Calculated properties

HISS gives trigonal BiCoRbCl₆ (space group P312) a theoretical energy gap of 5.01 eV.

GGA-PBEsol predicts that Mn_Ir in monoclinic IrTi₂Si₂ (space group C2/m) (1 in 6) has a N(E) within ~0.4 eV of E_F of 0.647 states/eV per atom.

GGA-PBEsol predicts that V_F× (site 1 of 3) in triclinic AuMgF₅ (space group P1̄) (28-atom cell) has a net spin magnetic moment per cell of 1 Bohr magnetons and a max. atomic spin moment m_s of 0.507 Bohr magnetons.

GW (G₀W₀@r2SCAN) predicts that hexagonal MoSeTe (space group P6₃mc) has a theoretical largest energy gap near the Fermi level of 0.982 eV and a theoretical HOMO-LUMO energy gap ΔE_HL of 0.982 eV.

rMS-RPBEl predicts that Pt_Nb× in tetragonal Pd₉PtNb₂ (space group P4/mmm) (24-atom cell) has a N(E) within ~0.4 eV of E_F of 0.732 states/eV per atom.

r2SCAN+rVV10 predicts that the (001) surface of TlFeBr3 (space group Pnma) (22.6 Å film) has an E_vac − E_VBM of 4.99 eV.

HSE gives a (110) film of W2PtPd3 (about 9 Å thick (on the ordered crystal's own axes), with Ag for the outermost Pd) a theoretical energy gap of 0.00 eV.

r²SCAN gives In substituting for Sn in FrSnTe3 (space group P-1) (1 in 6) an a of 7.890 Å, a lattice parameter b of 8.292 Å, a cell length c of 8.584 Å, an average distance from the dopant site to its 4 nearest neighbors of 2.828 Å and a relative change in mean atomic volume of 0.254 %.

r²SCAN gives trigonal CuLi₂As (space group P3̄m1) an a of 4.155 Å and a cell length c of 7.921 Å.

rVV10 predicts that monoclinic NiC₄N₂H₈O₄ (space group C2/m) has a max. atomic spin moment m_s of 1.591 Bohr magnetons.

HSE gives Pb_Ge (next to 1 S) in monoclinic SnGe₃S₂Te₂ (space group Pm) (1 in 12) a theoretical largest energy gap near the Fermi level of 0.391 eV and a theoretical HOMO-LUMO energy gap ΔE_HL of 0.391 eV.

PBEsol+DMFT gives Al_Rh in L12 Rh₃Ta (space group Pm3̄m) (16.7% Al) a largest persistent d-electron local moment in the paramagnet of 0.056 Bohr magnetons and a highest instantaneous on-site magnetic moment of the d electrons of 1.251 Bohr magnetons.

vdW-DF3-opt1 gives the tetragonal ZnCuLa₄(110) surface (space group P4/mmm) (10.5 Å film) (remark: doubtful: it includes the strain energy of another functional's geometry) a γ_surf of 0.91 J m-2.

LAK predicts that Ta_Mo× in hexagonal MoTa₂N₃ (space group P6̄2m) (36-atom cell) (remark: doubtful: the cells may differ in a second way, such as a distortion that only some of them made, so their differences needn't come from the stated change) has a N(E) within ~0.4 eV of E_F of 0.269 states/eV per atom.

DD-RSH-CAM predicts that Rbᵢ× in triclinic CuRb₄Si₂O₇ (space group P1̄) (28-atom cell) has a theoretical HOMO-LUMO energy gap ΔE_HL of 5.449 eV, a net spin magnetic moment per cell of 1 Bohr magnetons and a max. atomic spin moment m_s of 0.832 Bohr magnetons.

GGA-PBEsol gives a neutral Cr vacancy in ZrCr2Al4 (space group I4/mmm) (28-atom cell) (remark: doubtful: the cells may differ in a second way, such as a distortion that only some of them made, so their differences needn't come from the stated change) a N(E) within ~0.4 eV of E_F of 0.706 states/eV per atom.

AM05 gives trirutile-type nickel tantalate a max. atomic spin moment m_s of 1.540 Bohr magnetons. When it is measured, the ordered moment is 1.93 μB (for Ni, at 2 K, by neutron diffraction, on a powder).

LDA gives BaMgBiF (space group P4/nmm) (remark: doubtful: it includes the strain energy of another functional's geometry) an enthalpy of formation of -1.97 eV per atom.

GGA-PBEsol gives the (001) surface of Mn2Pd3Au6 (space group C2/m) (9.8 Å film) a ⟨d_NN⟩ of 2.761 Å, a slab thickness between the outermost nuclei of 8.794 Å and a shortest interatomic distance d_min of 2.714 Å.

LDA predicts that V_Ni× in trigonal Ni₃Co₃ZrGe₆ (space group P31m) (39-atom cell) has a N(E) within ~0.4 eV of E_F of 0.676 states/eV per atom.

r2SCAN+SOC gives rhombohedral Al₃Ag₃Cu (space group R3) a N(E) within ~0.4 eV of E_F of 0.279 states/eV per atom and a mixing energy relative to Ag₄Al₃ and Cu₄Al₃ in the R3 structure of 21.03 meV/atom.

r²SCAN gives a neutral Pt-on-Al antisite in Pt3NiCuAl3 (space group R3) (32-atom cell) a N(E) within ~0.4 eV of E_F of 0.388 states/eV per atom.

PET-MAD-S 1.6 (machine-learned potential) predicts that the tetragonal Al₄InSb₅(100) surface (space group I4̄m2) (6.6 Å film) has a γ_surf of 0.63 J m-2.

r²SCAN gives a neutral Y interstitial in Y6RuI10 (space group P-1) (34-atom cell) a maximum host-atom displacement Δr_max of 3.800 Å.

r²SCAN gives N_O in cubic AuYBa₂O₆ (space group Fm3̄m) (1 in 24) a net spin magnetic moment per cell of 1 Bohr magnetons and a max. atomic spin moment m_s of 0.687 Bohr magnetons.

GGA-PBEsol predicts that orthorhombic Ir₂MoTi₃ (space group Cmmm) has an average volume per atom of 14.7 A^3/atom.

r2SCAN+rVV10 predicts that the rhombohedral Cu₂Ni₂Ru(101̄1) surface (space group R3̄m) (8.8 Å film) has a γ_surf of 2.69 J m-2.

rVV10 predicts that V_Se× (site 2 of 6) in trigonal Ga₈TeSe₆S (space group P3m1) (48-atom cell, from the pure elements) has an E_f of 2.72 eV.

HSEsol gives the orthorhombic NiTaGe(001) surface (space group Pnma) (14.2 Å film) a N(E) within ~0.2 eV of E_F of 0.466 states/eV per atom.

PBEsol+DMFT gives Zn_Mn (6-fold site) in monoclinic Mn₂FeS₄ (space group Cm) (1 in 8) a largest persistent d-electron local moment in the paramagnet of 3.893 Bohr magnetons and a highest instantaneous on-site magnetic moment of the d electrons of 4.019 Bohr magnetons.

r2SCAN+rVV10 gives orthorhombic BiAsS₃ (space group Pnma) (remark: doubtful: it relaxed to a cell whose proportions differ from the given one's by over 8%) an average volume per atom of 23.5 A^3/atom.

r²SCAN gives the tetragonal CrV₈(101) surface (space group I4/mmm) (5.6 Å film) a γ_surf of 2.94 J m-2.